Simulation summary

PBEsol predicts that O at the N position (O_N) (site 1 of 2) in monoclinic Ta3CN2 in Cm (on 1 of 12 sublattice sites) has a substitution energy E_sub of -1.47 eV.

HSE06@PBE predicts that a film with its surfaces parallel to the (001) planes of zirconium silicate (ZrSiO4) (approximately 13 Å thick) has a VBM depth below vacuum of 8.72 eV.

PBE gives hexagonal cesium magnesium chloride (11-20) in P63/mmc (7.4 Å slab) a VBM depth below vacuum of 6.78 eV.

LDA gives rhombohedral ordered Ga0.5Al0.5Sb0.5As0.5 (11-20) in R3m (6.3 Å slab) a CBM depth below vacuum of 4.89 eV.

optB88-vdW gives an isolated sheet of 1T-tantalum diselenide (layer count 3) an E_vac − EF of 4.85 eV. In experiments on TaSe2 (P63/mmc), the work function is 5.5 eV (film, 4 layers, in-situ ultraviolet photoemission).

r²SCAN gives tetragonal ordered Sr0.5Ca0.5Te in P4/mmm a calculated direct band gap of 2.068 eV.

PBE predicts that the (110) surface of Be2MnCo in Fm-3m (5.6 Å film) has a mean density of states in a window of roughly ±0.2 eV centred on EF of 0.673 states/eV per atom, a spin polarization near EF of -22.28 % and a maximum local spin moment of 3.081 Bohr magnetons.

PBE predicts that a neutral Ti-on-Pt antisite defect (Ti_Pt) in B19 TiPt in Pmma (32 atoms per supercell) has a mean density of states in a window of roughly ±0.4 eV centred on EF of 1.050 states/eV per atom.

r²SCAN+D3(BJ) gives Te substituting for P in ZnSnP2 in P-4m2 (1 in 16) a substitution energy E_sub of 1.01 eV.

SevenNet-0 (machine-learned potential) gives a neutral Se-on-S antisite defect (Se_S) (site 3 of 4) in monoclinic ordered Cd0.6Hg0.4S0.8Se0.2 in Cm (30-atom supercell, elemental reference states) an E_form of -0.10 eV.

HSE06 predicts that an isolated sheet of hafnium disulfide (HfS2) has a CBM depth below vacuum of 4.88 eV.

GFN1-xTB (tight binding) gives Si3C in P-4m2 a mean atomic volume of 16.0 A^3/atom.

PBE predicts that monoclinic Ti2BC (100) in P21/m (13.1 Å slab) (remark: doubtful: it includes the strain energy of another functional's geometry) has a surface energy per unit area of 1.56 J m⁻².

PBE gives Ga at the Zn position (Ga_Zn) in orthorhombic PdZnAl4 in I222 (-1.2% (100) epitaxial strain, dopant fraction 1/4) a substitution energy E_sub of 0.19 eV.

PW91 gives β-silicon nitride (0001) in P63/m (5.8 Å slab) a calculated band gap of 2.32 eV. In the lab, bulk Si3N4 (c (cubic), Fd-3m) shows a band gap of 4.8 eV.

HSE06 predicts that thortveitite (scandium disilicate) in C2/m has a calculated max. energy gap near EF of 6.309 eV and a calculated energy of the lowest unoccupied state relative to the highest occupied state of 6.309 eV.

PBEsol predicts that a neutral Sb-on-In antisite defect (Sb_In) (site 1 of 2) in trigonal In2GaSb3 in P3m1 (24 atoms per supercell) has a mean density of states in a window of roughly ±0.4 eV centred on EF of 0.173 states/eV per atom.

PBEsol predicts that HfSnS4 in C2/m (remark: doubtful: it includes the strain energy of another functional's geometry) has a formation energy from the elements of -0.96 eV atom⁻¹.

MACE-MPA-0 (machine-learned potential) predicts that a neutral Bi vacancy (V_Bi) in hexagonal Ti4GaC2Bi in P-6m2 (32-atom supercell, elemental reference states) has an E_form of 0.24 eV.

vdW-DF-cx gives ilmenite cadmium metastannate (0001) in R-3 (5.0 Å slab) (remark: doubtful: it includes the strain energy of another functional's geometry) a surface energy per unit area of 0.92 J m⁻².

LDA predicts that orthorhombic platinum digermanide (PtGe2) in Pnnm has a mean density of states in a window of roughly ±0.2 eV centred on EF of 0.373 states/eV per atom.

r²SCAN+rVV10 predicts that orthorhombic MgSnGe4O6 in Pmm2 has a calculated density of 4.929 g/cm^3, a mean nearest-neighbor separation of 1.964 Å, an a of 3.954 Å, a b lattice parameter of 9.833 Å, a c of 4.588 Å and an average nearest-neighbor distance around Sn (CN = 4) of 2.237 Å.

PBEsol predicts that cuprite cuprous oxide (111) (9.8 Å slab) has a VBM depth below vacuum of 4.86 eV. When it is measured, the ionisation energy is 5.78 eV ((111) face, 90 K, 6 eV laser photoemission).

vdW-DF-cx gives a film with its surfaces parallel to the (110) planes of KHg2 (approximately 11 Å thick) an E_vac − EF of 2.88 eV.